Computed values

Task: estimate the DFT-PBEsol result for Li5PTe (P4/mmm).
Answer: compression modulus 36 GPa

Q: What does DFT-HSE06 give for Hf5Fe4Au (P4/mmm)?
A: The mean density of states in a window of roughly ±0.2 eV centred on EF is 0.266 states/eV per atom.

Task: estimate the DFT-HSE06 result for Ba5As2OSe (P4/mmm).
Answer: cell volume per atom 34.5 A^3/atom

Q: What does optB86b-vdW give for TaZnCd2In3 (C2/m)?
A: The mean density of states in a window of roughly ±0.2 eV centred on EF is 0.277 states/eV per atom.

Q: What does DFT-r2SCAN give for Zr2W2N3 (C2/m) (uniaxially strained by -0.8% along [100])?
A: The cell volume per atom is 12.3 A^3/atom.

Task: estimate the DFT-PBEsol result for HfTi2Ta2N5 (R-3m).
Answer: cell volume per atom 10.2 A^3/atom

Q: What does DD-r2SCANH give for LaRhH6 (R-3m)?
A: The theoretical minimum direct energy gap is 3.455 eV.

Task: estimate the rev-vdW-DF2 result for Ca2CdPt4Ge3 (P-4m2).
Answer: theoretical bandgap energy 0.00 eV

In experiments on NiP2 (C2/c), the formation enthalpy is -129.3 kJ/mol, or -0.4467 eV/atom (298 K, relative to white phosphorus).
Task: estimate the SCAN result for pyrite-type NiP2.
Answer: E_form -0.43 eV/atom

Task: estimate the PET-MAD-S 1.6 (machine-learned potential) result for Rh5Al3 (Cmmm).
Answer: GH 76.60 GPa, Young's modulus (Voigt–Reuss–Hill average) 204.3 GPa, isotropic Poisson ratio (VRH) 0.334, polycrystalline longitudinal elastic wave velocity vl 5.803 km s⁻¹, transverse wave speed cT in a polycrystalline solid 2.897 km s⁻¹ and Debye temperature ΘD from the average sound velocity 406.0 K

Task: estimate the DFT (LDA) result for D022 NbPd3 (I4/mmm) (-2.4% biaxial strain in the (001) plane) (remark: doubtful: the average over energy may be far from the value at the Fermi level itself, and can even change the other way).
Answer: mean density of states in a window of roughly ±0.2 eV centred on EF 0.469 states/eV per atom

Task: estimate the DFT-PBEsol result for Co2Ge (Pnma) (uniaxially strained by +0.8% along [010]).
Answer: maximum distance from Ge to its first-shell neighbors 2.622 Å and mean lateral strain ε_lat -0.245 %

Task: estimate the DFT (LDA) result for ordered Hf0.5Zr0.5O2 (Cmmm) (remark: doubtful: it includes the strain energy of another functional's geometry).
Answer: relative total energy (I41/a phase taken as zero) 61.60 meV per atom

In the lab, Co0.75Mn0.25 (alloy, Fm-3m) shows a saturation moment per atom of 0.5 μB (magnetisation).
Task: estimate the rVV10 result for MnCo3 (P-6m2) (remark: doubtful).
Answer: net spin moment 0.79 μB/atom

Q: What does DFT-PBEsol give for TiWRu2Si4 (P2/m)?
A: The E_form is -0.51 eV/atom.

Experimentally, unstrained MgSe (phase not stated) has a refractive index of 2.42 (at 589 nm).
Q: What does mBJ give for zinc-blende MgSe (F-43m) (-1.5% biaxial strain in the (001) plane)?
A: The strong-absorption onset (α = 10 μm⁻¹) is 5.102 eV, the reflectivity at 589 nm is 12.16 %, the optical constant n at 589 nm is 2.071, the 589 nm extinction coefficient is 0.000, the optical constant n at 193 nm is 2.979 and the 193 nm extinction coefficient is 1.810.

Task: estimate the SCAN+rVV10 result for NaSrSb (P6_3/mmc).
Answer: E_form -0.87 eV/atom

Task: estimate the DFT-PBEsol result for CdLaAu2Zn2 (C2/m) (at the lattice parameters of MgLaAu2Zn2).
Answer: Debye temperature ΘD from the average sound velocity 195.0 K

Q: What does MACE-MPA-0 (machine-learned potential) give for Y2ZrO3 (P-3m1)?
A: The E_form is -2.72 eV/atom.

Task: estimate the GAM result for FeTi2Ga2 (P4/mbm).
Answer: net spin moment 0.35 μB/atom

Task: estimate the DFT-r2SCAN result for Co6Sn5Al (Cmmm) (alternating spin-up and spin-down (001) planes).
Answer: cell volume per atom 14.7 A^3/atom

Task: estimate the DFT-HSE06 result for LaAgSbF (P4/nmm) (at the lattice parameters of LaAgAsF).
Answer: theoretical bandgap energy 0.00 eV

Task: estimate the DFT-r2SCAN result for IrIn2 (Fddd) (-2.25% uniaxial strain along [100], other dimensions held).
Answer: mean nearest-neighbour distance 2.709 Å and smallest first-neighbour distance of indium 2.690 Å

Task: estimate the DFT-PBEsol result for MnFeGe (Pmmn) ((001)-plane biaxial strain: +0.8%).
Answer: mean density of states in a window of roughly ±0.2 eV centred on EF 0.598 states/eV per atom, spin polarisation near the Fermi level -43.67 %, largest atomic spin magnetic moment 2.745 μB, magnetocrystalline anisotropy energy E_MCA (positive favors an easy axis) -0.065 meV per atom, K_MCA (> 0 for an easy axis) -0.821 MJ/m³ and element-resolved orbital moment for the most magnetic element 0.028 μB

Task: estimate the DFT-PBEsol result for NbW2CoAl2 (Pmma).
Answer: cell volume per atom 14.5 A^3/atom

Q: What does vdW-DF2 give for SrCaAg4Ge2S8 (P222) (remark: doubtful: it relaxed to a cell whose proportions differ from the given one's by over 8%)?
A: The cell volume per atom is 25.0 A^3/atom.

As measured, TiO2 (P42/mnm) has a band gap of 3.0 eV (rutile, direct).
Q: What does evGW0@r2SCAN give for rutile TiO2 (P42/mnm)?
A: The theoretical bandgap energy is 3.50 eV.

Q: What does HISS give for Fe4IrNiGe2 (P-4m2)?
A: The theoretical bandgap energy is 0.00 eV.

Q: What does DFT-HSE06 give for ScBi2SeS3Cl (Cm) ((001)-plane biaxial strain: +0.75%)?
A: The theoretical minimum direct energy gap is 2.837 eV, the E_strained − E_unstrained is 0.695 meV per atom and the mean in-plane stress σ∥ (positive = tensile) is 0.674 GPa.

Q: What does HSE06+D3 give for CClN (Imm2)?
A: The theoretical bandgap energy is 7.05 eV.

Q: What does N12 give for Cs4RhO4 (C2/m)?
A: The net spin moment is 0.33 μB/atom.

Q: What does rVV10 give for C14H4Te12 (P-1)?
A: The cell volume per atom is 20.9 A^3/atom.